1. ordered Sn<sub>0.25</sub>Si<sub>0.75</sub>(11-20) surface [R3m], d<sub>slab</sub> = 4.1 Å, hydrogen termination: DFT-LDA ionisation energy 5.22 eV
2. Br1 Cs3 I2 [Cmmm], neutral cesium-site vacancy (V<sub>Cs</sub>) (next to 4 Br, 6 Cs and 4 I), supercell of 24 atoms: DFT (PBEsol) calculated maximum gap around the Fermi energy 3.957 eV, calculated highest occupied to lowest unoccupied eigenvalue gap 0.000 eV
3. PbGe [F-43m], (110) surface, 6.8 Å film: WC electron work function 4.57 eV
4. tungsten diarsenide(100) surface [C2/m], 15.8-Å-thick slab: DFT (PBE) mean density of states in a window of roughly ±0.2 eV centred on E<sub>F</sub> 0.553 states/eV per atom
5. C3 Pb1 Si2 [Imm2]: PET-OMat-S (machine-learned potential) volume 12.7 Å3/atom
6. MnFe2CoNi2 [P2/m], (001) surface, 12.2 Å film: WC (remark: doubtful: it includes the strain energy of another functional's geometry) surface energy γ 2.40 J/m2
7. ordered ZnS<sub>0.5</sub>Se<sub>0.5</sub> [C222], neutral zinc-site vacancy (V<sub>Zn</sub>), in-plane biaxial strain of +0.75%, (110) orientation (pseudocubic {100}), 32-atom simulation cell, elemental phases as reference: DFT (PBE) formation enthalpy 3.54 eV
8. Al3 As3 Ga1 In2 P3(010) surface [Cm], 6.1-Å-thick slab: HSE06 hybrid DFT E<sub>vac</sub> − E<sub>CBM</sub> 4.48 eV
9. titanium(III) oxychloride [Pmmn], sheet, N = 2 layers: rev-vdW-DF2 mean density of states in a window of roughly ±0.2 eV centred on E<sub>F</sub> 0.505 states/eV per atom
10. Cd1 Mg1 O6 Si1 Sn1 [R3]: DFT (PBEsol) calculated maximum gap around the Fermi energy 2.378 eV, calculated highest occupied to lowest unoccupied eigenvalue gap 2.378 eV
11. Be1 Cd2 S1 Se2(010) surface [Imm2], 6.1-Å-thick slab: DFT (PBE) mean distance to the closest neighbouring atom 2.363 Å, slab thickness d between the centres of the outermost atoms 4.005 Å, shortest interatomic distance 2.261 Å
12. Ag3 Au1 Cu8 Sn4 [Cm], neutral gold antisite on the silver site (Au<sub>Ag</sub>) (next to 2 Ag, 1 Au, 5 Cu and 4 Sn), supercell of 32 atoms: DFT (PBE) mean density of states in a window of roughly ±0.4 eV centred on E<sub>F</sub> 0.303 states/eV per atom
13. AuCu3-type ScIn<sub>3</sub> [Pm-3m]: DFT (PBEsol) a-axis length 4.456 Å, ρ 7.309 g/cc, mean distance to the closest neighbouring atom 3.151 Å, shortest interatomic distance 3.151 Å; vs experimental value: a = 4.477 Å (Cu3Au type)
14. In3Ga3S2Se4 [Cm], sheet, 1 layer: PBE+D3(BJ) cleaving energy 0.30 J/m2
15. Nb2GaC MAX phase [P63/mmc]: DFT (PBE) mean density of states in a window of roughly ±0.4 eV centred on E<sub>F</sub> 0.394 states/eV per atom
16. cobalt antimony sulfide(001) surface [P2<sub>1</sub>3], 5.8-Å-thick slab: DFT-LDA ionisation energy 4.58 eV
17. As3 Ga2 In2 Sb1(11-20) surface [R3m], 6.4-Å-thick slab: r2SCAN meta-GGA calculated bandgap energy 0.48 eV
18. NbRu2Al [Fm-3m]: r2SCAN meta-GGA a-axis length 6.155 Å; vs experimental value: a = 6.15 Å (295 K, powder X-ray diffraction)
19. Ni6 Pt1 [C2/m]: MEAM (force field) volume 11.6 Å3/atom
20. ordered Zr<sub>0.5</sub>Ti<sub>0.5</sub>Si [P2<sub>1</sub>/m]: r2SCAN meta-GGA mean density of states in a window of roughly ±0.4 eV centred on E<sub>F</sub> 0.333 states/eV per atom
21. titanium hydride, (111) film, ~10 Å thick, outermost H replaced by Br: WC mean density of states in a window of roughly ±0.2 eV centred on E<sub>F</sub> 0.485 states/eV per atom
22. Nb1 Ta5(100) surface [P2/m], 5.7-Å-thick slab: r2SCAN+D3(BJ)-ATM electron work function 3.63 eV
23. S1 Se1 Te2 Zr2 [P3m1]: r2SCAN meta-GGA mean density of states in a window of roughly ±0.4 eV centred on E<sub>F</sub> 0.256 states/eV per atom
24. layered hexagonal AlN [P63/mmc], (10-10) surface, 14.3 Å film: r2SCAN meta-GGA ionisation energy 4.74 eV; vs experimental value: AlN (P63mc): ionisation energy = 9.5 eV (air-exposed epitaxial film, unchanged after sputter and anneal, synchrotron ARUPS)
25. ordered Zr<sub>0.75</sub>Hf<sub>0.25</sub>O<sub>2</sub> [Amm2]: HSE06 hybrid DFT calculated maximum gap around the Fermi energy 5.772 eV, calculated highest occupied to lowest unoccupied eigenvalue gap 5.772 eV
26. Co2 Ir1 Pt1(100) surface [I-4m2], 7.3-Å-thick slab: SevenNet-l3i5 (machine-learned potential) surface energy γ 2.62 J/m2
27. ordered AlAs<sub>0.125</sub>P<sub>0.875</sub> [P3m1]: SevenNet-l3i5 (machine-learned potential) VRH shear modulus G 39.65 GPa, Hill Young's modulus E<sub>H</sub> 102.7 GPa, maximum zone-centre vibrational frequency of the computational cell 404.7 1/cm, formation energy referenced to the P63mc phases of AlAs and AlP -0.045 meV per atom, Poisson's ratio (Voigt–Reuss–Hill average) 0.295, theoretical Vickers hardness (H<sub>v</sub>, empirical model) 5.988 GPa
28. Rh1 Zr2 [I4/mcm], nickel substitutional on rhodium (Ni<sub>Rh</sub>), 1 of 8 replaced: PET-OMat-S (machine-learned potential) ΔE<sub>sub</sub> 0.63 eV
29. Al2 As3 Ga1 In3 P3 [P31m]: DFT (PBE) m<sub>h</sub>* (harmonic average over directions) 0.125 m_0, VRH shear modulus G 33.34 GPa, Hill Young's modulus E<sub>H</sub> 84.59 GPa, maximum zone-centre vibrational frequency of the computational cell 357.9 1/cm, formation energy referenced to the P3m1 phases of InGaPAs and InAlPAs 1.073 meV per atom, Poisson's ratio (Voigt–Reuss–Hill average) 0.269
30. S1 Se1 Zr1 [P3m1], sheet, N = 3 layers: PBE+D3(BJ) cleaving energy 0.45 J/m2
31. Bi1 Cd2 Ga2 S8 Sb1 [C2]: DFT (PBEsol) average bond length from Bi to its 4 closest atoms 2.703 Å, average bond length from Sb to its 4 closest atoms 2.655 Å
32. In3 Lu2 N5(010) surface [Immm], 9.5-Å-thick slab: optB88-vdW E<sub>vac</sub> − E<sub>CBM</sub> 3.95 eV